Simulation summary

Compound & Space group & Case & experiment & Theory & Remark & Result \\
\hline
Al$_3$CZr$_5$ & P6$_3$/mcm & Zr 3d level, reference: zirconium, in space group 194 & - & r²SCAN & - & binding energy with respect to E$_F$ 178.57 eV; core-level shift (CLS) -0.23 eV; core-level binding energy shift due to initial-state effects -0.38 eV; screening contribution to the core-level shift 0.15 eV \\
CsCu2Br3 & Cmcm & - & - & r2SCAN and r2SCAN+rVV10 & has imaginary modes & electronic contribution to the dielectric constant 3.67; refractive index 1.92; optical anisotropy Δn 0.073; normal-incidence reflectance below the band gap 0.099; electronic polarisability 18.8 Å³ per formula unit; wavenumber of the highest-lying longitudinal polar phonon 194 cm⁻¹ \\
S$_3$Sb$_4$Se$_3$ & Pmc2$_1$ & - & - & r2SCAN+rVV10 & - & rms displacement of Sb along the a axis at 298 K 0.118 Å; √⟨u_b²⟩ of Sb at 298 K 0.146 Å; Sb c-axis RMS displacement at 298 K 0.126 Å; rms displacement of Se along the a axis at 298 K 0.107 Å; √⟨u_b²⟩ of Se at 298 K 0.119 Å; Se c-axis RMS displacement at 298 K 0.117 Å \\
SiTe (silicon monotelluride) & Cmc2$_1$ & - & - & r2SCAN+rVV10 & - & maximum phonon wavenumber 510 cm⁻¹; highest LO phonon frequency at Γ 510 cm⁻¹; average phonon frequency ⟨ω⟩ 209 cm⁻¹; Debye temperature θ$_D$ from the average phonon frequency 400 K; maximum phonon gap width Δω$_{max}$ 41 cm⁻¹; energy of zero-point lattice vibrations 38.8 meV atom⁻¹ \\
AgInSiS4 & I-4 & - & - & r²SCAN & - & average vibrational frequency of the silver atoms 70 cm⁻¹; average vibrational frequency of the indium atoms 122 cm⁻¹; average vibrational frequency of the silicon atoms 388 cm⁻¹; average vibrational frequency of the sulfur atoms 255 cm⁻¹ \\
Na5ReO6 & C2/m & electrons & - & r2SCAN with spin–orbit coupling & - & Seebeck coefficient at 300 K and a carrier concentration of 1e+18 cm⁻³ -671 uV/K; Seebeck coefficient at 300 K and a carrier concentration of 1e+19 cm⁻³ -473 uV/K; Seebeck coefficient at 300 K and a carrier concentration of 1e+20 cm⁻³ -280 uV/K; Seebeck coefficient at 300 K and a carrier concentration of 1e+21 cm⁻³ -113 uV/K \\
AlAsO$_6$V & P4$_2$nm & at 300 K & - & r2SCAN+U & - & median mean free path of heat-carrying phonons 71 nm; median phonon group velocity (heat-carrying modes) 5.0 km/s; median lifetime of heat-carrying phonons 11 ps \\
BaY$_2$F$_8$ (BYF) & P4/mmm & at 300 K & BaY2F8 (monoclinic, C2/m): thermal conductivity = 3.5 W/(m K) (300 K) & r²SCAN & - & a-axis lattice thermal conductivity 5.0 W m-1 K-1; phonon thermal conductivity along b 5.0 W m-1 K-1; lattice part of the thermal conductivity along c 3.6 W m-1 K-1 \\
Ti3V2O9 & C2/c & - & - & r2SCAN+U and HSE06 & - & wavenumber of the highest-lying longitudinal polar phonon 834 cm⁻¹ \\
C$_4$H$_{11}$GaN$_2$S$_2$ & P2$_1$/c & - & - & r2SCAN+rVV10 & - & maximum phonon wavenumber 3337 cm⁻¹; highest LO phonon frequency at Γ 3337 cm⁻¹; average phonon frequency ⟨ω⟩ 1218 cm⁻¹; Debye temperature θ$_D$ from the average phonon frequency 2337 K; maximum phonon gap width Δω$_{max}$ 867 cm⁻¹; energy of zero-point lattice vibrations 226.6 meV atom⁻¹ \\
Bi$_4$O$_{11}$V$_2$ & P$\bar{1}$ & conduction electrons & - & r2SCAN with spin–orbit coupling & - & Seebeck coefficient at 900 K and a carrier concentration of 1e+18 cm⁻³ -718 uV/K; Seebeck coefficient at 900 K and a carrier concentration of 1e+19 cm⁻³ -520 uV/K; Seebeck coefficient at 900 K and a carrier concentration of 1e+20 cm⁻³ -322 uV/K; Seebeck coefficient at 900 K and a carrier concentration of 1e+21 cm⁻³ -128 uV/K \\
Al$_2$Ru$_3$Si$_3$ & P$\bar{1}$ & conduction electrons & - & r2SCAN with spin–orbit coupling & The undoped crystal's own electrons and holes change the coefficient by 10 μV/K or more up to 10¹⁸ per cm³ at 300 K, up to 10²⁰ at 600 K and up to 10²⁰ at 900 K, and the second set's often at heavier doping and lower temperature too. Those values, of which some even have their sign reversed, hang on the gap, and on giving electrons and holes the same relaxation time. HSE06 gives these bands a gap of 0.60 eV & Seebeck coefficient at 600 K and a carrier concentration of 1e+18 cm⁻³ 151 uV/K; Seebeck coefficient at 600 K and a carrier concentration of 1e+19 cm⁻³ 5 uV/K; Seebeck coefficient at 600 K and a carrier concentration of 1e+20 cm⁻³ -255 uV/K; Seebeck coefficient at 600 K and a carrier concentration of 1e+21 cm⁻³ -132 uV/K \\
MgSb$_2$F$_{12}$ (magnesium hexafluoroantimonate) & C2 & - & - & r2SCAN+rVV10 and r2SCAN & - & phonon frequency ω of the mode with the highest Raman intensity 624 cm⁻¹; percent of the area under the Raman spectrum due to the strongest band 36; Raman scattering efficiency S of the strongest mode 50 ×10⁻⁹ per cm per sr; total Raman scattering efficiency S 140 ×10⁻⁹ per cm per sr; isotropic average of the electronic dielectric tensor 2.12 \\
Te$_2$TlY & R$\bar{3}$m & - & - & r2SCAN+rVV10 & - & calculated E$_g$ 0.77 eV \\
Al$_3$Cu$_2$ & P$\bar{3}$m1 & - & - & r²SCAN & - & F$_{vib}$(50 K) 41 meV atom⁻¹; F$_{vib}$(100 K) 39 meV atom⁻¹; F$_{vib}$(200 K) 25 meV atom⁻¹; F$_{vib}$(298 K) 2 meV atom⁻¹; F$_{vib}$(600 K) -111 meV atom⁻¹; F$_{vib}$(1000 K) -320 meV atom⁻¹ \\
PrCu3Fe4O12 & Im-3 & - & - & r2SCAN+U & - & closest Cu–O contact distance 1.86 Å; closest Fe–O contact distance 2.01 Å; closest Pr–O contact distance 2.62 Å \\
rock salt thorium monocarbide & Fm$\bar{3}$m & - & formation enthalpy = -123.8 kJ/mol (298 K, standard enthalpy of formation) & r²SCAN & - & ΔE$_f$ -0.41 eV/atom \\
BaGa$_2$Se$_2$Te$_2$ & Cccm & - & - & r2SCAN+rVV10 & - & dω/dP of the highest-frequency phonon 4.2 cm-1/GPa; Grüneisen parameter γ$_i$ of the highest-wavenumber mode 0.45; minimum phonon Gruneisen parameter with a low-frequency cutoff of 50 cm-1 -0.2; modulus of volume elasticity 28 GPa \\
CoPSe (cobalt phosphoselenide) & Pbca & - & - & r2SCAN with spin–orbit coupling & The undoped crystal's own electrons and holes change the coefficient by 10 μV/K or more up to 10¹⁹ per cm³ at 900 K, and the second set's often at heavier doping and lower temperature too. Those values hang on the gap, and on giving electrons and holes the same relaxation time. r2SCAN usually makes a gap too narrow. HSE06 gives these bands a gap of 1.45 eV & relaxation-time-normalized electrical conductivity of the undoped crystal at 600 K 0.0023 ×10¹⁸ per Ω m s; relaxation-time-normalized electrical conductivity of the undoped crystal at 900 K 0.069 ×10¹⁸ per Ω m s \\
AlBiGaSe$_4$ & P4/nnc & at 300 K & - & r2SCAN+rVV10 & - & a-axis lattice thermal conductivity 2.4 W m-1 K-1; phonon thermal conductivity along b 2.4 W m-1 K-1; lattice part of the thermal conductivity along c 4.6 W m-1 K-1 \\
KNaSmTaO5 & P4/nmm & at 300 K & - & r²SCAN & - & lattice heat conductivity 2.8 W m-1 K-1; lattice thermal conductivity κ$_{pure}$ of isotopically pure material 2.8 W m-1 K-1; κ$_L$ at 100 nm grain size 2.1 W m-1 K-1; phonon thermal diffusivity D$_{ph}$ 1.2 mm²/s; isochoric volumetric heat capacity 2.26 MJ/(m³ K); mode-heat-capacity-weighted average anharmonic linewidth as a percentage of frequency 4.4 \\
Li$_3$VO$_4$·8H$_2$O & P1 & - & - & r²SCAN & signs depend on the cell's orientation & d$_{23}$ (SHG) 0.97 pm/V; d$_{22}$ (SHG) -0.97 pm/V; d$_{11}$ (SHG) 0.93 pm/V; d$_{12}$ (SHG) -0.70 pm/V; d$_{13}$ (SHG) -0.59 pm/V; d$_{31}$ (SHG) 0.43 pm/V \\
Sr3Fe3TaSi2O14 & P321 & - & - & r2SCAN+U & - & per-axis rms displacement of Sr atoms from equilibrium at 0 K 0.042 Å; per-axis rms displacement of Fe atoms from equilibrium at 0 K 0.042 Å; per-axis rms displacement of Ta atoms from equilibrium at 0 K 0.031 Å; per-axis rms displacement of Si atoms from equilibrium at 0 K 0.044 Å; per-axis rms displacement of O atoms from equilibrium at 0 K 0.061 Å \\
Co$_3$Ru & P$\bar{6}$m2 & Co 2p level, reference: CoTe2, in space group 164 & - & r²SCAN & - & binding energy with respect to E$_F$ 778.37 eV; core-level shift (CLS) 0.31 eV; core-level binding energy shift due to initial-state effects 0.85 eV; screening contribution to the core-level shift -0.54 eV \\
CoNi$_7$ & P$\bar{6}$m2 & - & - & r²SCAN & - & F$_{vib}$(50 K) 36 meV atom⁻¹; F$_{vib}$(100 K) 34 meV atom⁻¹; F$_{vib}$(200 K) 20 meV atom⁻¹; F$_{vib}$(298 K) -5 meV atom⁻¹; F$_{vib}$(600 K) -123 meV atom⁻¹; F$_{vib}$(1000 K) -338 meV atom⁻¹ \\
AuIrTe$_2$ & R$\bar{3}$m & - & - & r2SCAN+rVV10 & has imaginary modes; without LO-TO splitting & maximum zone-center phonon frequency (no LO-TO splitting) 224 cm⁻¹ \\
CoO$_8$Ta$_2$Zn$_2$ & C2/c & - & - & r2SCAN+U & without LO-TO splitting & maximum zone-center phonon frequency (no LO-TO splitting) 857 cm⁻¹ \\
CsNO$_2$ (cesium nitrite) & P3$_1$21 & - & - & r²SCAN & - & Fröhlich polaron constant α of conduction electrons 13.7; Fröhlich α (holes) 15.6; average LO phonon energy 22 meV \\
Cu2Al2TeS3 & C2 & - & - & r²SCAN & - & c$_V$(298 K) 0.438 J/(g K) \\
AuBiOS & C2/m & holes & - & HSE06 with spin–orbit coupling & - & Seebeck coefficient at 900 K and a carrier concentration of 1e+18 cm⁻³ 49 uV/K; Seebeck coefficient at 900 K and a carrier concentration of 1e+19 cm⁻³ 82 uV/K; Seebeck coefficient at 900 K and a carrier concentration of 1e+20 cm⁻³ 169 uV/K; Seebeck coefficient at 900 K and a carrier concentration of 1e+21 cm⁻³ 69 uV/K \\
Cr3Si-type trimolybdenum silicide & - & at 600 K & - & r²SCAN & - & median mean free path of heat-carrying phonons 44 nm; median phonon group velocity (heat-carrying modes) 3.6 km/s; median lifetime of heat-carrying phonons 11 ps \\
K$_3$LiO$_7$P$_2$ & C222$_1$ & holes & - & HSE06 with spin–orbit coupling & The holes are so heavy that they may hop rather than move in bands, which the calculation assumes & Seebeck coefficient at 600 K and a carrier concentration of 1e+18 cm⁻³ 820 uV/K; Seebeck coefficient at 600 K and a carrier concentration of 1e+19 cm⁻³ 622 uV/K; Seebeck coefficient at 600 K and a carrier concentration of 1e+20 cm⁻³ 423 uV/K; Seebeck coefficient at 600 K and a carrier concentration of 1e+21 cm⁻³ 224 uV/K \\